According to DFT (PBE), Ti3SrBa2O9 (P-3m1) (under uniaxial strain of -1% in the [11-20] direction) has a lattice constant a of 5.661 Å, a lattice constant c of 6.944 Å, a density of 5.636 g/cm³, a mean distance to the nearest neighbour of 2.157 Å, a shortest distance from O to its first shell of neighbours of 1.987 Å and a longest distance from O to its first shell of neighbours of 2.014 Å.

At the MACE-MPA-0 (machine-learned potential) level, Sn2LaNaO6 (P4/mmm) shows a shear modulus (Hill average) of 75.06 GPa, a Young's modulus (Hill average) of 193.6 GPa, an elastic constant C11 of 280.2 GPa, an elastic constant C12 of 75.97 GPa, an elastic constant C13 of 99.45 GPa and an elastic constant C33 of 270.2 GPa.

At the PBE+U level, NbMn3KO9 (Pmn2_1) shows a lattice constant a of 3.850 Å, a lattice constant b of 6.264 Å and a lattice constant c of 14.77 Å.

At the DFT (PBE) level, Cr3Ge (Pm-3n) (+2% biaxial strain in the (001) plane, other dimensions held) shows a density of states within about 0.2 eV of the Fermi level of 0.828 states/eV per atom, an energy relative to the unstrained cell of 14.61 meV/atom and a mean in-plane stress, positive in tension of 10.08 GPa.

At the HSE06@PBE level, a sheet of InSe shows a theoretical smallest direct gap of 2.103 eV.

According to PBE+U, VGaCa2O6 (Fm-3m) has a lattice constant a of 7.671 Å.

According to MACE-MPA-0 (machine-learned potential), rock-salt InN (Fm-3m) (biaxially strained by -2.25% in the (001) plane) has a volume of 12.6 Å³/atom. Measurements on unstrained InN (P63mc) find a volume of 15.39 Å³/atom (diffraction).

According to WC, BiKF6 (P4_2/mcm) (under an applied pressure of 8 GPa) has a volume of 14.6 Å³/atom. When BiKF6 (P-4c2) at ambient pressure is measured, the volume is 17.33 Å³/atom (diffraction).

According to PET-OMAD-S+D3(BJ) (machine-learned potential), cubic Ca3PCl3 has a volume of 24.4 Å³/atom. Experiment gives it a volume of 26.22 Å³/atom (diffraction).

According to DFT (PBE), HfNb2V3N6 (P3m1) (+2% uniaxial strain along [11-20], other dimensions held) has a theoretical band gap of 0.00 eV.

According to DFT (PBEsol), Cd7S5Se2 (R3m) has a lattice constant a of 4.174 Å, a lattice constant c of 71.66 Å, a density of 5.091 g/cm³ and a mean distance to the nearest neighbour of 2.545 Å.

At the DFT (r2SCAN) level, Ta2Ti (Fd-3m) (keeping the HfTa2 lattice) shows a magnetic moment of 0.47 μB/atom.

According to DFT (PBE), Al2GaYO6 (R32) has an electron effective mass of 0.36 m_e.

According to DFT (PBEsol), CaSrO4 (I422) (-1.5% uniaxial strain along [001]) has a lowest optical phonon at the zone centre (negative if imaginary) of 166.7 cm⁻¹.

At the PET-OMat-S+D3(BJ) (machine-learned potential) level, Cu4HgCdSi2Se8 (Pm) shows a bulk modulus of 67 GPa.

At the DFT (PBE) level, SnMg4GeSi2N8 (P1) (under uniaxial strain of +1.5% in the [100] direction) shows a lattice constant a of 5.242 Å, a lattice constant b of 5.531 Å, a lattice constant c of 6.638 Å, a density of 3.941 g/cm³, a mean distance to the nearest neighbour of 1.881 Å and a shortest distance from Sn to its first shell of neighbours of 2.036 Å.

According to AM05, Bi3N5 (Imm2) (remark: doubtful: it includes the strain energy of another functional's geometry) has a formation energy of 1.29 eV/atom.

According to DFT (r2SCAN), TiSiO4 (F-43m) has a volume of 20.5 Å³/atom.

At the DFT (PBEsol) level, HfZrS4 (I-4m2) shows a density of 4.828 g/cm³, a mean distance to the nearest neighbour of 2.510 Å, a lattice constant a of 5.024 Å and a mean distance from the S site to its 3 nearest neighbours of 2.518 Å.

According to rev-vdW-DF2, MoPI (P-6m2) (at 2 GPa) has a volume of 20.0 Å³/atom.

At the DFT (PBEsol) level, NiCoSi4 (C2/m) (under uniaxial strain of -3.6% in the [100] direction) shows a volume of 12.4 Å³/atom.

At the DFT-LDA level, PbSiAs2 (R3m) (under an applied pressure of 3 GPa) (remark: doubtful: the cell's symmetry or starting geometry may have kept it from a lower structure) shows a volume of 25.3 Å³/atom.

At the PBEsol+D3(BJ) level, AlB3N4 (Pmm2) (under an applied pressure of 4.5 GPa) shows a theoretical band gap of 2.06 eV.

At the HSE06@PBE level, PbBaAsBr (Pmm2) (keeping the BaPbAsI lattice) shows a theoretical smallest direct gap of 1.578 eV.